{"formula": "rucklidgeite (PbBi2Te4)", "sg": "R-3m, no. 166", "xc": "the RPA on parting layers (on PBEsol's orbitals, with r2SCAN+rVV10's spacing and relaxation)", "ACFDT-RPA exfoliation energy E_exf [meV Å⁻²]": 16.9}
{"formula": "La4PtO8", "sg": "C2/m, no. 12", "case": "(110) face", "xc": "HSE06, as a correction to r2SCAN+U+rVV10", "remark": "the crystal distorts in a learned potential", "ionisation potential at the HSE06 level [eV]": 4.08, "EA (HSE06) [eV]": 0.49}
{"formula": "Fe6BP", "sg": "C2, no. 5", "xc": "DFT-r2SCAN", "volume per atom [Å³ per atom]": 10.7}
{"formula": "MgGeAs2 (magnesium germanium arsenide)", "sg": "I-42d, no. 122", "xc": "DFT-HSE06", "calculated smallest direct band-gap energy E_g,dir [eV]": 1.57, "calculated SOC-corrected band gap [eV]": 1.51}
{"formula": "Rb2Pt(CN)4", "sg": "Imma", "case": "(211) surface", "xc": "DFT-r2SCAN", "IP [eV]": 6.16}
{"formula": "KAgIn", "sg": "Cmcm, no. 63", "xc": "DFT-r2SCAN", "ΔE_f [eV atom⁻¹]": -0.12}
{"formula": "BaGa2O3S", "sg": "Imm2", "case": "(110) surface", "xc": "DFT-r2SCAN", "surface formation energy [J/m^2]": 0.97}
{"formula": "In2TeO6 (indium tellurate)", "sg": "P321, no. 150", "xc": "the study of doping limits (r2SCAN, against HSE06's band edges)", "depth of the n-type pinning level below the bottom of the conduction band [eV]": -1.38, "p-type dopability limit above the valence band edge [eV]": 1.51}
{"formula": "Ag2CdSiSe2S2", "sg": "C2", "xc": "DFT-HSE06", "calculated VBM–CBM gap [eV]": 1.70}
{"formula": "Ti2VSi2", "sg": "P4/mbm, no. 127", "xc": "DFT-r2SCAN", "theoretical density [g/cc]": 4.66, "formation energy ΔE_cp relative to the most competing phases [meV per atom]": 55, "atomization energy per atom [eV atom⁻¹]": 5.42, "DOS at the Fermi level [per eV per atom]": 0.40}
{"formula": "YFeB2", "sg": "Pnma", "xc": "DFT-r2SCAN", "volume per atom [Å³ per atom]": 11.8}
{"formula": "CaSn(BO3)2", "sg": "R-3", "case": "ion: H, by: interstitial, directions: 3", "xc": "r2SCAN (on a learned potential's structures, which DFT didn't relax again where its forces were small, with any size correction from that potential's own relaxations)", "E_m (H_i, 3D) [eV]": 0.919}
{"formula": "wurtz-stannite AgCd2GaS4", "xc": "HSE06+D3", "calculated smallest direct band-gap energy E_g,dir [eV]": 2.32, "calculated SOC-corrected band gap [eV]": 2.31, "theoretical density [g/cc]": 4.85, "formation energy ΔE_cp relative to the most competing phases [meV per atom]": 0, "lab value": "optical gap = 2.15 eV (orthorhombic, 300 K), band gap = 2.28 eV (single crystal, 297 K, optical absorption edge), density = 4.7557 g/cm³ (orthorhombic, X-ray density)"}
{"formula": "Sc11GaAl12N24", "sg": "Pm, no. 6", "case": "(10-1) face", "xc": "DFT-r2SCAN", "surface formation energy [J/m^2]": 1.82}
{"formula": "CaPd4Ge2", "sg": "P42/mnm, no. 136", "xc": "DFT-r2SCAN", "shear modulus [GPa]": 39, "Young's modulus [GPa]": 107}
{"formula": "PrInTe2", "sg": "R-3m", "xc": "r2SCAN+rVV10", "theoretical density [g/cc]": 6.00, "formation energy ΔE_cp relative to the most competing phases [meV per atom]": 50}
{"formula": "Li2TlBr5", "sg": "Cm, no. 8", "xc": "r2SCAN+rVV10", "shear modulus [GPa]": 4, "Young's modulus [GPa]": 10}
{"formula": "TiAg20Au15", "sg": "Pmm2", "xc": "DFT-PBEsol", "ΔE_f [eV atom⁻¹]": -0.05}
{"formula": "BaCu2SnSe4 (CBTSe)", "sg": "Ama2, no. 40", "xc": "DFT-HSE06", "calculated smallest direct band-gap energy E_g,dir [eV]": 1.53, "lab value": "band gap = 1.72 eV (orthorhombic)"}
{"formula": "Zn5SeS4", "sg": "R3m, no. 160", "xc": "DD-r2SCANH with spin-orbit coupling", "lowest direct band-to-band transition energy minus band gap in DD-r2SCANH [eV]": 0.00}
{"formula": "Zr5Sn3", "sg": "P63/mcm", "xc": "r2SCAN+rVV10", "magnetic moment [μB/atom]": 0.00}
{"formula": "CaIrO3 (calcium iridate)", "sg": "Cmcm, no. 63", "case": "(130) face", "xc": "RPBE", "H adsorption energy (RPBE) [eV]": -0.72}
{"formula": "V3C2", "sg": "Cmcm, no. 63", "xc": "r2SCAN+rVV10", "ΔE_f [eV atom⁻¹]": -0.62}
{"formula": "Sc11Ga20VO48", "sg": "F222", "xc": "DFT-r2SCAN", "ΔE_f [eV atom⁻¹]": -2.65}